Computed values

SevenNet-l3i5 (machine-learned potential) gives the cadmium zinc gallium oxide CdZnGa4O8 (space group F-43m, no. 216) (remark: without LO-TO splitting) a highest-frequency Γ mode without LO–TO splitting of 702 cm-1. PBE+D3(BJ) gives the molybdenum rhenium sulfide Mo3ReS8 (space group P-6m2, no. 187) (+2% isotropic strain within the (0001) plane) an average volume per atom of 17.7 Å³/atom. r²SCAN predicts that periclase (magnesium monoxide) (uniaxial ε_[111] = +3%, ε_⊥ = 0) has an average electron effective mass of 0.35 m₀. Experimentally, unstrained PbTiO3 (P4mm) has a volume of 12.62 Å³/atom (298 K, diffraction). GGA-PBEsol gives tetragonal PbTiO3 (space group P4mm) (+2% biaxial strain in the (001) plane) an average volume per atom of 12.6 Å³/atom. PBE+D3(BJ) predicts that Bi2Cl8Mg3S2 (space group C2/m, no. 12) has an average electron effective mass of 0.94 m₀. GGA-PBE gives GaSb (gallium(III) antimonide) (space group I-4m2, no. 119) an average volume per atom of 24.4 Å³/atom. LDA predicts that the barium bismuth telluride Ba2Bi2Te5 (space group P-3m1, no. 164) has a density of electronic states g(E) within roughly 0.2 eV on either side of the Fermi level of 0.987 states/eV per atom. rVV10 predicts that the copper tin oxide CuSnO2 (space group P4mm, no. 99) has a ΔH_f of -0.96 eV atom⁻¹. In experiments on VN (Fm-3m), the volume is 8.82 Å³/atom (293 K, diffraction). GGA-PBE gives rock-salt VN (space group Fm-3m) an average volume per atom of 8.7 Å³/atom. SCAN gives AlGa5N3Sb3 (space group Pm, no. 6) (+2% isotropic strain within the (010) plane) (remark: doubtful) a density of electronic states g(E) within roughly 0.4 eV on either side of the Fermi level of 0.138 states/eV per atom. Experiment gives SnO2 (P42/mnm) an electron mass of 0.3 m_e (density-of-states). RPBE predicts that rutile tin(IV) oxide has an average electron effective mass of 0.16 m₀. PET-OMat-S (machine-learned potential) gives K2SnWO6 (space group P4/mmm) an average volume per atom of 13.5 Å³/atom. GGA-PBE gives the tungsten titanium vanadium oxide W2TiVO8 (space group Pmmm, no. 47) (remark: doubtful) a lattice parameter a of 2.822 Å, a cell length b of 6.692 Å, a unit-cell parameter c of 6.893 Å, a crystallographic density D_x of 7.583 g/cc and a nearest-neighbor distance averaged over all atoms of 1.975 Å. GGA-PBEsol predicts that Zr5Al2C3 (space group R-3m) (-1% biaxial strain in the (0001) plane) has a strain along the (0001) plane normal of 0.568 %. PBE0@PBE predicts that the magnesium gallium aluminum oxide Mg2GaAl3O8 (space group Cm, no. 8) (uniaxial ε_[010] = +1.5%, ε_⊥ = 0) has a calculated minimum direct energy gap of 5.712 eV. LAK predicts that AlAs8B7 (space group Imm2, no. 44) (remark: doubtful) has a m_h* (harmonic average over directions) of 0.484 m₀.